- Sc2Ge2Se5 [P-3m1, trigonal]: rVV10 volume 24.4 Å³/atom
- rutile germanium(IV) oxide [P42/mnm, tetragonal]: hybrid DFT (HSE06) calculated bandgap 3.07 eV [observed: optical gap 5.35 eV (rutile, direct-allowed transition)]
- hafnium(IV) oxide (HfO2) [Pbcn, orthorhombic]: DFT-PBEsol density ρ 9.691 g/cm3, average nearest-neighbor distance 2.028 Å, lattice parameter a 4.882 Å, cell parameter along the b axis 5.697 Å, lattice constant c 5.188 Å, mean bond length between the Hf site and its 6 nearest neighbours 2.081 Å [observed: HfO2 (phase not stated): density 10.108 g/cm³ (X-ray diffraction)]
- Pb2ZrNbO6 [R3m, rhombohedral]: DFT-PBEsol volume 13.8 Å³/atom
- Na2MoSe4 [P-62m]: MACE-MPA-0 (machine-learned potential) (remark: doubtful: it relaxed to a cell whose proportions differ from the given one's by over 8%; without LO-TO splitting) highest optical phonon frequency at Γ 250 1/cm
- YAl3O6 [C2/m, monoclinic]: DFT (r2SCAN) (remark: doubtful) reciprocal of the direction-averaged inverse hole effective mass 1.791 mₑ
- HfZr2N3 [Cm], +2.4% uniaxial strain along [001]: DFT-PBEsol volume 11.8 Å³/atom
- Rb3GaP2 [C2/c, monoclinic]: PET-OMat-S (machine-learned potential) (remark: without LO-TO splitting) highest optical phonon frequency at Γ 465 1/cm
- CoNiGe2 [Pmc21, orthorhombic], on the lattice of PdNiGe2: DFT (r2SCAN) calculated bandgap 0.00 eV
- 2H-CuAlO2 [P63/mmc], -1.5% uniaxial strain along [0001]: DFT-PBEsol (remark: doubtful) average Poisson strain 0.429 %
- TiWN [Cm, monoclinic]: SCAN (remark: doubtful: it includes the strain energy of another functional's geometry) formation energy -0.92 eV atom⁻¹
- Si [Ia-3]: MACE-MPA-0 (machine-learned potential) isotropic shear modulus μ (Hill approximation) 50.00 GPa, Young's modulus (Voigt–Reuss–Hill average) 120.1 GPa, energy difference ΔE relative to the diamond-type (A4) structure 139.6 meV per atom, Poisson's ratio (Voigt–Reuss–Hill average) 0.201, Vickers hardness HV from an empirical formula 7.550 GPa, aggregate compressional wave velocity VP 7.261 km/s [observed: Si (Fd-3m): shear modulus 63.7 GPa (300 K, sqrt(C44(C11-C12)/2) from single-crystal constants), microindentation hardness 1150 kgf/mm², longitudinal speed of sound 9 km/s (293 K); Si (diamond, Fd-3m): Poisson's ratio 0.22 (single crystal); Si (phase not stated): Young's modulus 160 GPa (membrane material)]
- LaScAl2O6 [P-3m1], +0.5% biaxial strain in the (10-10) plane: PET-OMat-S (machine-learned potential) E_strain 0.427 meV per atom, direction-averaged in-plane stress σip (positive for tension) 1.107 GPa
- tungsten mononitride (WN) [P63mc, hexagonal]: DFT-PBE elastic stiffness constant C13 240.8 GPa, elastic stiffness constant C33 649.6 GPa, elastic stiffness constant C44 58.69 GPa, Poisson's ratio (Voigt–Reuss–Hill average) 0.391, aggregate compressional wave velocity VP 5.351 km/s, vt (polycrystal) 2.263 km/s
- HfTiGe2O8 [C222, orthorhombic]: DFT (r2SCAN) (remark: doubtful: it includes the strain energy of another functional's geometry) formation energy -2.59 eV atom⁻¹
- scandium orthoaluminate (ScAlO3) [R-3, rhombohedral]: DFT (r2SCAN) volume 10.0 Å³/atom [observed: ScAlO3 (Pnma): volume 9.30 Å³/atom (283 K, diffraction)]
- magnesium diiodide (MgI2), 2D form: DFT-PBEsol VBM depth below vacuum 6.38 eV
- MoSeS [P-3m1]: DFT (LDA) calculated smallest direct gap 0.860 eV
- Sc2InAl2N5 [R-3m, rhombohedral], -1% uniaxial strain along [0001]: MACE-MPA-0 (machine-learned potential) E_strain 1.179 meV per atom, σ (uniaxial, tension positive) -3.518 GPa
- ordered In0.875Al0.125N [P-42m, tetragonal]: DFT (r2SCAN) lattice parameter a 4.921 Å, lattice constant c 9.832 Å, density ρ 6.575 g/cm3, average nearest-neighbor distance 2.082 Å
- Ca2CuGe [Amm2, orthorhombic]: DFT-PBEsol calculated bandgap 0.00 eV
- zinc silicon nitride (ZnSiN2) [R-3m, rhombohedral], +5.4% shear strain between [0001] and [11-20]: DFT (r2SCAN) average electron effective mass 0.38 mₑ
- ordered Zr0.75Ti0.25N [R-3m, rhombohedral], -1% biaxial strain in the (0001) plane: DFT-PBEsol lattice parameter a 3.133 Å, lattice constant c 31.21 Å, density ρ 7.088 g/cm3, average nearest-neighbor distance 2.216 Å, smallest first-neighbour distance of zirconium 2.252 Å, maximum first-shell bond length around zirconium 2.257 Å
- ordered W0.375Mo0.625N [P-6m2, hexagonal], -1.5% biaxial strain in the (0001) plane: MACE-MPA-0 (machine-learned potential) E_strain 13.72 meV per atom, direction-averaged in-plane stress σip (positive for tension) -15.39 GPa